As measured, ZnTe (F-43m) has a volume of 28.22 Å³/atom (diffraction). According to r2SCAN, ZnTe (P6422, No. 181) has a volume of 25.7 A^3/atom.
At the r2SCAN level, Zr3Ta5N8 (Amm2) (on the lattice of Ta5Nb3N8) shows a mean density of states in a window of roughly ±0.4 eV centred on E_F of 0.313 states/eV per atom, an isotropic shear modulus μ (Hill approximation) of 214.0 GPa, a Young's modulus (Voigt–Reuss–Hill average) of 539.2 GPa, a Poisson's ratio (Voigt–Reuss–Hill average) of 0.260, a longitudinal wave speed c_L in a polycrystal of 7.233 km/s and a polycrystalline transverse sound velocity of 4.119 km/s.
According to PBEsol+DMFT, FePt3 (I4/mmm) (+1.5% biaxial strain in the (001) plane, other dimensions held) has a calculated band-gap energy of 0.00 eV.
In experiments on Li3PO4 (Pnma), the optical gap is 8.16 eV (single crystal, 293 K, optical absorption edge at K = 100 cm-1). At the MS0 level, Li3PO4 (P-43m) shows a calculated band-gap energy of 6.46 eV.
According to TASK, AgLi2IrH6 (P-3m1, No. 164) has a calculated band-gap energy of 3.23 eV.
At the PET-OMAD-S (machine-learned potential) level, ordered Sn0.8Ge0.2Te (I4, No. 79) (remark: without LO-TO splitting) shows a highest optical phonon frequency at Γ of 116 1/cm.
At the r2SCAN level, Mg5Ag6Cd (Immm) shows a volume of 18.1 A^3/atom.
According to PBEsol, Mn4Co8SnPb3 (Pm-3m, No. 221) has a calculated band-gap energy of 0.00 eV.
Experimentally, SiC (R3m) has a band gap of 2.85 eV (21-layer polytype, optical). According to r2SCAN, 21R-SiC has a calculated band-gap energy of 2.22 eV.
At the vdW-DF2 level, Cu2HgSnTe4 (I-42m, No. 121) (+3% biaxial strain in (100), no Poisson relaxation) shows a calculated band-gap energy of 0.00 eV.
Measurements on CdTiO3 (Pna21) find a volume of 11.03 Å³/atom (diffraction). According to r2SCAN, orthorhombic perovskite CdTiO3 (Pnma, No. 62) has a volume of 11.1 A^3/atom.
According to PET-OMAD-S (machine-learned potential), Pb3Si4C2Ge5 (R3m, No. 160) has an isotropic shear modulus μ (Hill approximation) of 19.40 GPa, a Young's modulus (Voigt–Reuss–Hill average) of 53.08 GPa, an elastic constant C11 of 87.41 GPa, an elastic constant C12 of 48.23 GPa, an elastic constant C13 of 57.28 GPa and an elastic constant C33 of 109.8 GPa.
At the r2SCAN+rVV10 level, Na3MnCl5 (I4/mcm, No. 140) shows a volume of 22.9 A^3/atom.
Experimentally, Sc2SiO5 (monoclinic C2/c) has a refractive index of 1.82 (single crystal, least principal value). According to r2SCAN, Sc2SiO5 (Pnma, No. 62) has a strong-absorption onset (α = 10 μm⁻¹) of 5.306 eV, a reflectance (589 nm) of 9.323 %, a refractive index at a wavelength of 589 nm of 1.879, an optical extinction coefficient at a wavelength of 589 nm of 0.000, a refractive index at a wavelength of 193 nm of 2.228 and an optical extinction coefficient at a wavelength of 193 nm of 0.776.
At the PET-MAD-S 1.6 (machine-learned potential) level, Li2MgY3S6 (C2/m, No. 12) (under +2.25% shear between [001] and [010]) shows a strain-induced change in total energy of 1.094 meV per atom and a τ_shear of 0.798 GPa.
According to BLYP, W2Si3Ge (Amm2) (+2.4% uniaxial strain along [100], other dimensions held) has a mean density of states in a window of roughly ±0.2 eV centred on E_F of 0.109 states/eV per atom.
At the SevenNet-0 (machine-learned potential) level, Mn4N (Pm-3m, No. 221) shows an incompressibility of 245 GPa.
At the AM05 level, TiGeO4 (I-4m2) shows an isotropic shear modulus μ (Hill approximation) of 69.15 GPa, a Young's modulus (Voigt–Reuss–Hill average) of 185.4 GPa, an elastic constant C11 of 353.0 GPa, an elastic constant C12 of 108.8 GPa and an elastic constant C13 of 145.4 GPa.
At the HSE06 level, Co3Pd (P-6m2) (spins ferromagnetic) shows a calculated band-gap energy of 0.00 eV.
At the HSE06 level, PdFeCl4 (I-4, No. 82) (moments alternating up-down-up-down) shows a calculated band-gap energy of 1.88 eV.
According to WC, MgCuPI (Pmm2, No. 25) has a mean density of states in a window of roughly ±0.2 eV centred on E_F of 0.504 states/eV per atom and a ⟨v_F⟩ of 3.217 10⁵ m/s.
At the MN15-L level, L12-ordered CoNi3 (remark: doubtful) shows a mean density of states in a window of roughly ±0.2 eV centred on E_F of 1.392 states/eV per atom and a ⟨v_F⟩ of 2.331 10⁵ m/s.
According to HSE06, RuPdGe2Si2 (R-3m, No. 166) (remark: doubtful: it includes the strain energy of another functional's geometry) has a heat of formation of -0.20 eV/atom.
At the r2SCAN level, NbCo2B4 (Immm, No. 71) (in the CrCo2B4 lattice) shows a Debye characteristic temperature from elastic data of 990.1 K.